Computed values

formula  space group  system  theory  result  lab value
BaCdS$_{2}$  Pnma  gap: G0W0, wavelength: 589, thickness: 500  r2SCAN+rVV10 with independent particles and G0W0's gap  polarization anisotropy of the absorption onset 0.34 eV; linear absorption coefficient at a wavelength of 589 nm 0.00 per μm; photovoltaic efficiency limit for an absorber thickness of 500 nm 2.7 %; high-frequency dielectric constant ε$_{∞}$ in the independent-particle approximation 5.22; V-number 15.4  -
cesium selenide (Cs$_{2}$Se)  Pbca  -  r2SCAN meta-GGA  computed E$_{g}$ 2.31 eV  -
Lu3MgC  Pm-3m  -  r2SCAN meta-GGA  theoretical density 8.28 g/cm3; signed distance to the hull of all other phases (positive above) -11 meV per atom; crystal binding energy relative to isolated atoms 4.78 eV per atom; DOS at the Fermi level 0.49 per eV per atom  -
RbRe3Br10  C2/m  -  r2SCAN+rVV10  net magnetization 0.00 μ_B/atom  -
K$_{2}$CuMnCl$_{6}$  Pbam  -  r2SCAN+rVV10  theoretical density 2.96 g/cm3; signed distance to the hull of all other phases (positive above) 0 meV per atom; crystal binding energy relative to isolated atoms 3.42 eV per atom  -
LiFe(AsO$_{4}$)(OH)  P$\bar{1}$  -  r2SCAN+U  largest atomic magnetic moment 4.06 μB; saturation magnetic polarisation J$_{s}$ 0.00 T; energy of the lowest non-ferromagnetic order relative to the ferromagnetic state -46 meV per magnetic atom  -
YS2  P21/c  -  r2SCAN meta-GGA  theoretical density 4.19 g/cm3; signed distance to the hull of all other phases (positive above) 17 meV per atom; crystal binding energy relative to isolated atoms 5.33 eV per atom  YS2 (phase not stated): density 4.35 g/cm³ (x-ray)
LaReO$_{4}$(SO$_{4}$)  I$\bar{4}$m2  temperature: 1200  PET-MAD corrected by r2SCAN, by classical dynamics at 300 K  coefficient of linear thermal expansion (CLTE) at room temperature from MD simulations using a DFT-corrected machine-learning potential 0.3 ppm/K  -
Pb2CuFeO4  P21/c  -  a learned potential, which relaxed it where DFT didn't  relaxed volume (MLIP only) 14.23 Å³ per atom; formation energy from geometry optimization with a machine learning interatomic potential alone -1.188 eV per atom; energy above hull after MLIP-only relaxation 35 meV per atom  -
Be$_{2}$ScF$_{7}$  R$\bar{3}$  -  r2SCAN meta-GGA  computed lowest direct bandgap 7.65 eV  -
NaMnF3  P1  -  r2SCAN meta-GGA  largest atomic magnetic moment 4.20 μB; saturation magnetic polarisation J$_{s}$ 0.59 T; energy of the lowest non-ferromagnetic order relative to the ferromagnetic state -11 meV per magnetic atom  -
manganese telluride (MnTe)  P2$_{1}$/m  -  r2SCAN+rVV10  V/N 29.3 Å³ per atom  MnTe (P63/mmc): volume 26.62 Å³/atom (diffraction)
CaP$_{2}$O$_{3}$N$_{2}$  Pmc2$_{1}$  -  DFT (PBE)  net magnetization 0.00 μ_B/atom  -
TiRuO$_{4}$  P$\bar{4}$2$_{1}$m  -  r2SCAN+U  theoretical density 5.59 g/cm3  -
KAg2BS3  Imm2  -  r2SCAN+rVV10  V/N 20.7 Å³ per atom  -
LiFeSe$_{4}$O$_{10}$  Pnc2  -  r2SCAN+U  V/N 13.2 Å³ per atom  -